First-principles data

According to PET-OMat-S (machine-learned potential), ZrNb₄VN₆ (P3m1) has a min. optical phonon freq. at Γ (imag. as negative) of 74.96 cm^-1.

According to DFT (PBEsol), epsilon-Ti₂N has a cell volume per atom of 12.1 Å^3/atom. In the lab, Ti2N (P42/mnm) shows a volume of 12.37 Å³/atom (diffraction).

According to HSE06@PBE, WMoS₂Se₂ (P-6m2) (-1% axial strain in the [1-100] direction) has a computed band gap Eg of 1.27 eV. Measurements on WMoS2Se2 (alloy, P63/mmc) find an optical gap of 1.74 eV (nanostructure, UV-Vis absorbance).

According to MACE-MPA-0 (machine-learned potential), La₅YO₉ (P3m1) has an incompressibility of 110 GPa.

According to r2SCAN meta-GGA, ordered Mg₀.₅Zn₀.₅O (Cm) (P = 6 GPa) has an a of 11.52 angstrom, a unit-cell parameter b of 3.230 angstrom, a lattice parameter c of 5.549 angstrom, a volumetric mass density of 4.449 g/cc, a nearest-neighbor distance averaged over all atoms of 1.938 angstrom and a minimum distance from Mg to its nearest neighbors of 1.931 angstrom.

According to PBE+D3, ordered In₀.₅Ga₀.₅S (P-6m2) (-3% axial strain in the [0001] direction) has a ΔE vs. the undeformed cell of 3.170 meV/atom and a uniaxial stress (tension positive) of -1.484 GPa.

According to r²SCAN+rVV10, SrO (P4/nmm) has a volumetric mass density of 5.290 g/cc, a nearest-neighbor distance averaged over all atoms of 2.452 angstrom, an a of 4.409 angstrom, a lattice parameter c of 3.347 angstrom and a mean Sr-site bond distance (CN = 4) of 2.452 angstrom. As measured, SrO (rock salt, Fm-3m) has a density of 5.009 g/cm³ (polycrystal).

According to DFT (PBEsol), RuNiSi₂ (P2₁) (+1.6% strain along [001], no Poisson relaxation) has a nearest-neighbor distance averaged over all atoms of 2.380 angstrom, a minimum distance from Si to its nearest neighbors of 2.368 angstrom and a longest Si bond length in the first coordination shell of 2.931 angstrom.